Calculated properties

We ran PBE on tetragonal silver indium molybdate [I-4] (at 5 GPa) and found that its mean electron effective mass is 0.94 m_e.
We ran HSE06@PBE on monoclinic ordered Mg$_{0.25}$Cd$_{0.25}$Zn$_{0.5}$O [Cm] and found that its computed band gap is 2.33 eV.
We ran r²SCAN on La₃AgGeS₇ [No. 173] and found that its volume is 23.3 Å³/atom.
When tetragonal Al$_{2}$CuTi [P4/mmm] is calculated with MACE-MPA-0 (machine-learned potential) (remark: without LO-TO splitting), the highest zone-center phonon frequency is 339 cm-1.
We ran PBE on cubic Al$_{2}$CuRh [Fm-3m] (under +2.25% shear between [001] and [110]) and found that its density of states within about 0.2 eV of the Fermi level is 0.361 states/eV per atom, its mean Fermi velocity is 8.346 10⁵ m/s and its energy relative to the unstrained cell is 1.851 meV/atom.
We ran SevenNet-0 (machine-learned potential) on tetragonal ordered Hf$_{0.25}$Zr$_{0.75}$O$_{2}$ [P-4m2] (-2.4% biaxial strain parallel to (001)) and found that its energy relative to the unstrained cell is 21.37 meV/atom and its mean in-plane stress, positive in tension is -12.44 GPa.
When an isolated sheet of BiSbTe$_{3}$ (ε$_{biax}$ = +0.5% in plane) is calculated with MACE-MPA-0+D3(BJ) (machine-learned potential), the energy relative to the unstrained cell is 0.337 meV/atom and the mean in-plane stress, positive in tension is 0.336 N/m.
When W3MoO12 [Cm] is calculated with r²SCAN, the lattice constant a is 10.73 Å, the lattice constant b is 10.74 Å, the lattice constant c is 3.902 Å, the density is 6.203 g/cm³, the mean distance to the nearest neighbour is 1.786 Å and the β of the conventional cell is 90.03 °.
We ran PBEsol+D3(BJ) on PbZnS2 [R-3m] and found that its formation energy is -0.61 eV/atom.
When AgSnF6 [P-1] (+3% biaxial strain in the (001) plane) is calculated with LDA, the lattice constant a is 5.035 Å, the lattice constant b is 5.161 Å, the lattice constant c is 5.502 Å, the density is 5.135 g/cm³, the shortest distance from Ag to its first shell of neighbours is 2.080 Å and the longest distance from Ag to its first shell of neighbours is 2.087 Å. As measured, AgSnF6 (P-1) has a = 5.204, b = 5.253, c = 5.632 Å (powder, on the paper's own axes).
When trigonal ordered Zr$_{0.5}$Ti$_{0.5}$S$_{1.5}$Se$_{0.5}$ [P3m1] (under +1.8% shear between [1-100] and [0001]) is calculated with rev-vdW-DF2, the energy relative to the unstrained cell is 0.260 meV/atom and the shear stress is 0.223 GPa.
We ran MACE-MPA-0 (machine-learned potential) on tetragonal La$_{2}$O$_{6}$SiZn [P4/mmm] and found that its volume is 11.5 Å³/atom.
When cubic BiO$_{3}$Ti [Pm-3m] (at 8 GPa) is calculated with r²SCAN, the volume is 11.8 Å³/atom.
When hexagonal InSn [P6$_{3}$/mmc] (-0.5% biaxial strain parallel to (11-20)) is calculated with MACE-MPA-0 (machine-learned potential), the volume is 29.7 Å³/atom.
We ran PET-MAD-S 1.6 (machine-learned potential) on orthorhombic Ge$_{4}$HfNb [F222] (-1.5% biaxial strain parallel to (001)) and found that its volume is 16.4 Å³/atom.
When stannite Cu2CdSiTe4 [I-42m] is calculated with PBE (remark: doubtful: it includes the strain energy of another functional's geometry), the formation energy is -0.18 eV/atom.
We ran HSE06 on rhombohedral ordered HfS$_{1.75}$Se$_{0.25}$ [R3m] and found that its computed smallest direct gap is 1.120 eV.
When tetragonal B$_{2}$CLi$_{2}$Y [I4/mmm] is calculated with PBEsol, the formation energy is -0.18 eV/atom.
When cubic CoCu$_{2}$ [Fm-3m] is calculated with RPBE, the formation energy is 0.76 eV/atom.
We ran r²SCAN on rhombohedral CNTi$_{2}$ [R-3m] (+2% biaxial strain parallel to (0001)) and found that its lattice constant a is 3.087 Å, its lattice constant c is 14.73 Å, its density is 4.990 g/cm³, its mean distance to the nearest neighbour is 2.161 Å, its shortest distance from Ti to its first shell of neighbours is 2.158 Å and its longest distance from Ti to its first shell of neighbours is 2.170 Å.
We ran PBE on rhombohedral ordered CdS$_{0.75}$Se$_{0.25}$ [R3m] (-1% biaxial strain parallel to (0001)) and found that its strain normal to the (0001) plane is 0.836 %.
We ran PBE on B1 silver chloride and found that its volume is 22.1 Å³/atom. Experiment gives it a volume of 21.33 Å³/atom (diffraction).
We ran PET-OMAD-S (machine-learned potential) on Pb2ZrNbO6 [P4/mmm] (-2.4% uniaxial strain along [100]) and found that its energy relative to the unstrained cell is 3.190 meV/atom and its uniaxial stress, positive in tension is -3.185 GPa.
We ran LDA on monoclinic MnS$_{2}$Sn [C2/m] (remark: doubtful: the gap is so narrow that the bands may be crossed or inverted) and found that its computed band gap is 0.09 eV.